Simulation summary

crystal & space group & system & functional & result & measured \\
\hline
cubic potassium rhenium sulfide (KRe$_2$S$_6$) & Fd-3m & at 8 GPa & GGA-PBE & lattice constant a 11.63 angstrom; D$_{calc}$ 5.105 g/cm3; mean nearest-neighbour (NN) spacing 2.421 angstrom; avg. NN distance at the Re site (6 neighbors) 2.311 angstrom & - \\
trigonal WMo$_2$S$_4$Se$_2$ & P3m1 & +2.25% uniaxial strain along [1-100] & rev-vdW-DF2 & lattice constant a 3.266 angstrom; unit cell dimension c 18.69 angstrom; D$_{calc}$ 6.454 g/cm3; mean nearest-neighbour (NN) spacing 2.443 angstrom; d$_{min}$(W–first shell) 2.418 angstrom; longest center-to-vertex distance in the W coordination polyhedron 2.554 angstrom & - \\
tetragonal hafnium cobalt silicide (HfCo$_2$Si) & P4/mmm & -0.5% uniaxial strain along [110] & GGA-PBEsol & lattice constant a 2.772 angstrom; unit cell dimension c 6.480 angstrom; D$_{calc}$ 10.82 g/cm3; mean nearest-neighbour (NN) spacing 2.452 angstrom; d$_{min}$(Hf–first shell) 2.740 angstrom; longest center-to-vertex distance in the Hf coordination polyhedron 2.772 angstrom & - \\
orthorhombic Al$_3$P$_2$As & Imm2 & - & GGA-PBEsol & lattice constant a 3.915 angstrom; length of lattice vector b 11.74 angstrom; unit cell dimension c 5.537 angstrom; D$_{calc}$ 2.842 g/cm3; mean nearest-neighbour (NN) spacing 2.381 angstrom & - \\
monoclinic hafnium tungsten titanium oxide (HfW$_2$TiO$_8$) & Pm & - & GGA-PBEsol & lattice constant a 4.810 angstrom; length of lattice vector b 2.918 angstrom; unit cell dimension c 9.645 angstrom; D$_{calc}$ 8.856 g/cm3; mean nearest-neighbour (NN) spacing 1.971 angstrom; β (conventional cell) 90.11 degrees & - \\
rhombohedral cadmium indium aluminum oxide (CdInAlO$_4$) & R3m & +2% uniaxial strain along [0001] & GGA-PBE & lattice constant a 3.338 angstrom; unit cell dimension c 27.82 angstrom; D$_{calc}$ 5.907 g/cm3; mean nearest-neighbour (NN) spacing 2.031 angstrom; d$_{min}$(Al–first shell) 1.877 angstrom; mean transverse strain ε$_{trans}$ -0.713 % & - \\
orthorhombic InFeNP & Pmm2 & - & GGA-PBEsol & lattice constant a 3.395 angstrom; length of lattice vector b 3.571 angstrom; unit cell dimension c 4.989 angstrom; D$_{calc}$ 5.920 g/cm3; mean nearest-neighbour (NN) spacing 2.006 angstrom; d$_{min}$(Fe–first shell) 1.826 angstrom & - \\
orthorhombic cadmium zinc telluride (CdZnTe$_2$) & Pmm2 & - & GGA-PBE & lattice constant a 4.512 angstrom; length of lattice vector b 4.512 angstrom; unit cell dimension c 19.32 angstrom; D$_{calc}$ 5.486 g/cm3; mean nearest-neighbour (NN) spacing 2.747 angstrom; d$_{min}$(Te–first shell) 2.698 angstrom & - \\
bcc Nb & - & - & GGA-PBEsol & lattice constant a 3.266 angstrom; D$_{calc}$ 8.854 g/cm3; mean nearest-neighbour (NN) spacing 2.829 angstrom; d$_{min}$(Nb–first shell) 2.829 angstrom; longest center-to-vertex distance in the Nb coordination polyhedron 2.829 angstrom & a = 3.3 Å (body-centred cubic, 300 K, X-ray diffraction), density 8.55 g/cm³ (annealed sheet) \\
kyanite (Al$_2$SiO$_5$) & - & +1.5% uniaxial strain along [001] & r²SCAN & lattice constant a 5.548 angstrom; length of lattice vector b 7.110 angstrom; unit cell dimension c 7.967 angstrom; D$_{calc}$ 3.642 g/cm3; mean nearest-neighbour (NN) spacing 1.723 angstrom; d$_{min}$(Si–first shell) 1.625 angstrom & Al2SiO5 (P-1): a = 7.12, b = 7.848, c = 5.574 Å (single crystal, single-crystal X-ray diffraction, on the paper's own axes); unstrained Al2SiO5 (kyanite, P-1): density 3.6 g/cm³ \\
tetragonal Al-Au compound Al$_2$Au & I4/mcm & +1.5% biaxial strain in the (110) plane & GGA-PBEsol & lattice constant a 6.193 angstrom; unit cell dimension c 5.422 angstrom; D$_{calc}$ 8.020 g/cm3; mean nearest-neighbour (NN) spacing 2.664 angstrom; d$_{min}$(Au–first shell) 2.698 angstrom; longest center-to-vertex distance in the Au coordination polyhedron 2.737 angstrom & unstrained Al2Au (fcc, Fm-3m): density 7.71 g/cm³ (X-ray density from lattice constant) \\
cubic KLaHfTiO$_6$ & F-43m & at 12 GPa & r²SCAN & lattice constant a 7.850 angstrom; D$_{calc}$ 6.871 g/cm3; mean nearest-neighbour (NN) spacing 2.096 angstrom; d$_{min}$(Ti–first shell) 1.914 angstrom; longest center-to-vertex distance in the Ti coordination polyhedron 1.914 angstrom; volumetric change -5.427 % & - \\
rhombohedral Co-Cu compound Co$_2$Cu$_3$ & R-3m & -3% biaxial strain in the (0001) plane & GGA-PBEsol & lattice constant a 2.396 angstrom; unit cell dimension c 31.68 angstrom; D$_{calc}$ 9.758 g/cm3; mean nearest-neighbour (NN) spacing 2.396 angstrom; d$_{min}$(Cu–first shell) 2.396 angstrom; longest center-to-vertex distance in the Cu coordination polyhedron 2.546 angstrom & - \\
3R-MoSe2 & R3m & +0.5% biaxial strain in the (0001) plane & rev-vdW-DF2 & lattice constant a 3.323 angstrom; unit cell dimension c 19.39 angstrom; D$_{calc}$ 6.819 g/cm3; mean nearest-neighbour (NN) spacing 2.543 angstrom; d$_{min}$(Se–first shell) 2.543 angstrom; longest center-to-vertex distance in the Se coordination polyhedron 2.544 angstrom & unstrained MoSe2 (2H, P63/mmc): density 6.9 g/cm³; unstrained MoSe2 (3R, R3m): a = 3.292, c = 19.392 Å \\
tetragonal Ni$_6$GeSi & P4/mmm & +1% biaxial strain in the (001) plane & GGA-PBEsol & lattice constant a 3.529 angstrom; unit cell dimension c 6.915 angstrom; D$_{calc}$ 8.733 g/cm3; mean nearest-neighbour (NN) spacing 2.453 angstrom; d$_{min}$(Si–first shell) 2.439 angstrom; longest center-to-vertex distance in the Si coordination polyhedron 2.495 angstrom & - \\
orthorhombic Nb-Cu-Al compound Nb$_2$CuAl & Pmmm & +1% biaxial strain in the (001) plane & r²SCAN & lattice constant a 2.863 angstrom; length of lattice vector b 4.050 angstrom; unit cell dimension c 5.492 angstrom; D$_{calc}$ 7.206 g/cm3; mean nearest-neighbour (NN) spacing 2.728 angstrom; d$_{min}$(Cu–first shell) 2.746 angstrom & - \\
4H-SiC & - & -1.6% biaxial strain in the (0001) plane & GGA-PBE & lattice constant a 3.044 angstrom; unit cell dimension c 10.16 angstrom; D$_{calc}$ 3.266 g/cm3; mean nearest-neighbour (NN) spacing 1.872 angstrom; d$_{min}$(Si–first shell) 1.871 angstrom; longest center-to-vertex distance in the Si coordination polyhedron 1.900 angstrom & unstrained SiC (4H, P63mc): a = 3.073, c = 10.05 Å, density 3.16 g/cm³ \\
tetragonal lanthanum aluminum silicide (LaAlSi) & I4$_1$md & -2.4% biaxial strain in the (001) plane & DFT-LDA & lattice constant a 4.142 angstrom; unit cell dimension c 14.75 angstrom; D$_{calc}$ 5.091 g/cm3; mean nearest-neighbour (NN) spacing 2.669 angstrom; d$_{min}$(La–first shell) 3.162 angstrom; longest center-to-vertex distance in the La coordination polyhedron 3.242 angstrom & unstrained LaAlSi (body-centered tetragonal, LaPtGe-type, I41md): a = 4.308, c = 14.662 Å (powder x-ray diffraction) \\
orthorhombic In$_4$Ga$_2$As$_3$Sb$_3$ & Amm2 & at 4.5 GPa & GGA-PBEsol & lattice constant a 15.90 angstrom; length of lattice vector b 5.522 angstrom; unit cell dimension c 6.042 angstrom; D$_{calc}$ 7.444 g/cm3; mean nearest-neighbour (NN) spacing 2.722 angstrom; d$_{min}$(Sb–first shell) 2.683 angstrom & - \\
orthorhombic Na$_2$Bi$_2$S$_3$Se & Imm2 & -3.6% uniaxial strain along [010] & GGA-PBE & lattice constant a 5.758 angstrom; length of lattice vector b 5.586 angstrom; unit cell dimension c 12.08 angstrom; D$_{calc}$ 5.463 g/cm3; mean nearest-neighbour (NN) spacing 2.801 angstrom; d$_{min}$(Na–first shell) 2.795 angstrom & - \\
orthorhombic barium praseodymium manganese oxide (BaPr$_2$Mn$_2$O$_7$) & Cmcm & - & PBE+U & lattice constant a 20.71 angstrom; length of lattice vector b 5.662 angstrom; unit cell dimension c 5.594 angstrom & - \\
rhombohedral tin zinc oxide (SnZnO$_2$) & R-3m & - & rev-vdW-DF2 & lattice constant a 3.505 angstrom; unit cell dimension c 34.83 angstrom; D$_{calc}$ 5.811 g/cm3; mean nearest-neighbour (NN) spacing 2.108 angstrom & - \\
rhombohedral Sn$_4$S$_7$Se & R3m & +0.75% uniaxial strain along [1-100] & GGA-PBE & lattice constant a 7.571 angstrom; unit cell dimension c 18.20 angstrom; D$_{calc}$ 4.311 g/cm3; mean nearest-neighbour (NN) spacing 2.612 angstrom; d$_{min}$(Sn–first shell) 2.598 angstrom; longest center-to-vertex distance in the Sn coordination polyhedron 2.730 angstrom & - \\
hexagonal Hf$_3$CN$_2$ & P6$_3$22 & +2.4% biaxial strain in the (0001) plane & r²SCAN & lattice constant a 5.612 angstrom; unit cell dimension c 5.417 angstrom; D$_{calc}$ 12.93 g/cm3; mean nearest-neighbour (NN) spacing 2.309 angstrom; d$_{min}$(C–first shell) 2.308 angstrom; longest center-to-vertex distance in the C coordination polyhedron 2.308 angstrom & - \\
FeCoNi2B4 & Pm & -1.2% uniaxial strain along [100] & GGA-PBE & lattice constant a 3.879 angstrom; length of lattice vector b 3.008 angstrom; unit cell dimension c 5.411 angstrom; D$_{calc}$ 7.245 g/cm3; mean nearest-neighbour (NN) spacing 1.947 angstrom; d$_{min}$(B–first shell) 1.788 angstrom & - \\
Hf4ZrC2N3 & Imm2 & +1.5% biaxial strain in the (001) plane & GGA-PBE & lattice constant a 3.301 angstrom; length of lattice vector b 4.656 angstrom; unit cell dimension c 16.12 angstrom; D$_{calc}$ 11.68 g/cm3; mean nearest-neighbour (NN) spacing 2.287 angstrom; d$_{min}$(N–first shell) 2.263 angstrom & - \\
orthorhombic zirconium titanium vanadium silicide (ZrTi$_2$VSi$_4$) & Pmmm & at 12 GPa & r²SCAN & lattice constant a 3.532 angstrom; length of lattice vector b 4.157 angstrom; unit cell dimension c 7.511 angstrom; D$_{calc}$ 5.275 g/cm3; mean nearest-neighbour (NN) spacing 2.542 angstrom; d$_{min}$(Si–first shell) 2.498 angstrom & - \\
tetragonal silver manganese arsenide (Ag$_7$MnAs$_4$) & P-42m & at 1 GPa & GGA-PBE & lattice constant a 6.330 angstrom; unit cell dimension c 6.202 angstrom; D$_{calc}$ 7.414 g/cm3; mean nearest-neighbour (NN) spacing 2.559 angstrom; mean first-shell distance at the Ag site 2.944 angstrom & - \\
monoclinic sodium vanadium oxide (Na$_3$V$_6$O$_{13}$) & C2/m & - & PBE+U & lattice constant a 14.67 angstrom; length of lattice vector b 3.856 angstrom; unit cell dimension c 9.411 angstrom; β (conventional cell) 102.1 degrees & - \\
orthorhombic Ge$_2$N$_2$O & Imm2 & - & GGA-PBE & lattice constant a 3.101 angstrom; length of lattice vector b 9.329 angstrom; unit cell dimension c 4.933 angstrom; D$_{calc}$ 4.405 g/cm3; mean nearest-neighbour (NN) spacing 1.808 angstrom; d$_{min}$(Ge–first shell) 1.782 angstrom & - \\
orthorhombic La-Mn-Co compound LaMnCo & Imma & -3% biaxial strain in the (001) plane & GGA-PBE & lattice constant a 5.238 angstrom; length of lattice vector b 5.270 angstrom; unit cell dimension c 7.373 angstrom; D$_{calc}$ 8.249 g/cm3; mean nearest-neighbour (NN) spacing 2.754 angstrom; d$_{min}$(La–first shell) 3.028 angstrom & - \\
2H-AlP & - & - & GGA-PBE & lattice constant a 3.891 angstrom; unit cell dimension c 6.387 angstrom; D$_{calc}$ 2.299 g/cm3; mean nearest-neighbour (NN) spacing 2.384 angstrom & AlP (cubic, F-43m): density 2.4 g/cm³ (300 K) \\